At the GGA-PBE level, SrCaAl₂O₆ (P4/mmm) (uniaxial [001] strain of +0.75%) shows an avg. transverse strain εT of -0.192 %. According to PBE0, GeSi₃O₈ (C2/m) has a computed direct gap Eg,dir of 6.335 eV. At the GGA-PBEsol level, BiTe (R3̄m) shows a computed band gap Eg of 0.00 eV. According to GGA-PBEsol, Zn4VN4 (P-43m) (at 10 GPa) has a density of states N(E) averaged over approximately EF ± 0.2 eV of 0.342 states/eV per atom, a near-EF spin polarization of 74.97 % and a maximum spin magnetic moment on a single atom of 0.858 μB. According to r²SCAN, Nb₃VO₈ (Cmmm) (uniaxial strain ∥ [010]: -3%, transverse dimensions constant) (remark: not the ground state) has an average nearest-neighbor distance ⟨dNN⟩ of 1.970 Å, a d_min(O–first shell) of 1.913 Å and a longest O–X distance (X = first-shell neighbor) of 2.065 Å. According to GGA-PBEsol, MoPt₂Si₃ (Pmc2₁) (uniaxial [001] strain of -0.5%) has a longest Mo–X distance (X = first-shell neighbor) of 2.913 Å and an avg. transverse strain εT of 0.128 %. At the GGA-PBEsol level, BaSrHfZrO₆ (Pmmm) (remark: doubtful) shows a reciprocal of the direction-averaged inverse hole effective mass of 1.249 m₀. As measured, Ta (Im-3m) has a volume of 18.01 Å³/atom (diffraction). At the GGA-PBE level, body-centered cubic Ta shows a volume per atom of 18.3 Å³ per atom. At the PBE0@PBE level, a 2D sheet of SnZnS₂ shows a computed band gap Eg of 3.10 eV. According to GGA-PBE, a 2D sheet of WTe₂ (in-plane εxx = εyy = -0.5%) has a computed band gap Eg of 1.28 eV. As measured, MgO (periclase, Fm-3m) has a formation enthalpy of -143.84 kcal/mol. According to SevenNet-0 (machine-learned potential), h-MgO (P6₃/mmc) has a formation energy per atom of -2.67 eV/atom. As measured, AuAl2 (Fm-3m) has a volume of 18.00 Å³/atom (diffraction). According to GGA-PBEsol, purple plague (AuAl₂) has a volume per atom of 18.0 Å³ per atom.